CaClI (C2/m)
functional: PBEsol+D3
volume: 32 Å³/atom

TiW₃ (Ama2)
functional: DFT-PBEsol
volume: 16 Å³/atom

Ga3NAs2 (P3m1), +2.4% biaxial strain in the (10-10) plane
functional: DFT (LDA)
volume: 19 Å³/atom

Au₄Si (Im3̄m)
functional: AM05
volume: 19 Å³/atom

Ga₂InY₃La₃Ge₃ (C2), +3% biaxial strain parallel to (001)
functional: HISS
volume: 27 Å³/atom

MoBr₆ (P3̄1m), at 1.5 GPa
functional: DFT (LDA)
volume: 25 Å³/atom

Pb₃SeTe₂ (Immm), -1% biaxial strain parallel to (001)
functional: DFT-HSE06
volume: 32 Å³/atom

V₃Nb₃C₂N₄ (P3m1)
functional: DFT-r2SCAN
volume: 10 Å³/atom

chalcopyrite BeGeN₂
functional: PET-OMAD-S (machine-learned potential)
volume: 9 Å³/atom

RuIrW₂ (Cmmm)
functional: DFT-PBEsol
volume: 15 Å³/atom

LiAgTa2O6 (R3)
functional: r²SCAN+D3(BJ)-ATM
volume: 11 Å³/atom

CdNaPO₄ (I4̄), -1.5% biaxial strain parallel to (100)
functional: MACE-MPA-0 (machine-learned potential)
volume: 16 Å³/atom
lab value: unstrained CdNaPO4 (Pna21): volume 12.71 Å³/atom (diffraction)

CdPb₅Se₃Te₃ (P3m1)
functional: PET-MAD-S 1.6 (machine-learned potential)
volume: 31 Å³/atom

PbV₂ (I4/mmm)
functional: DFT (LDA)
volume: 16 Å³/atom

RhGe₂ (Fm3̄m)
functional: SCAN
volume: 17 Å³/atom

ordered RbCd₀.₅Zn₀.₅Sb (P6̄m2)
functional: DFT (LDA)
volume: 33 Å³/atom

ordered MgPb₂S₁.₅Se₁.₅ (Cm)
functional: MACE-MPA-0 (machine-learned potential)
volume: 26 Å³/atom

CuAu (P6̄m2)
functional: PET-OMAD-S (machine-learned potential)
volume: 15 Å³/atom
lab value: CuAu (P4/mmm): volume 14.39 Å³/atom (diffraction)

In₂WZr₃C₂ (P3m1)
functional: DFT-PBEsol
volume: 17 Å³/atom

Nb₂TaZr (Fm3̄m)
functional: DFT-r2SCAN
volume: 19 Å³/atom

Ta3FeRh2 (P4/mmm)
functional: OFR2
volume: 15 Å³/atom

MoNbTi₆Ge₄ (C2/m)
functional: DFT-HSE06
volume: 16 Å³/atom

SnNiNb (F4̄3m)
functional: DFT (LDA)
volume: 17 Å³/atom

Y3SbTe2 (Immm)
functional: DFT-r2SCAN
volume: 30 Å³/atom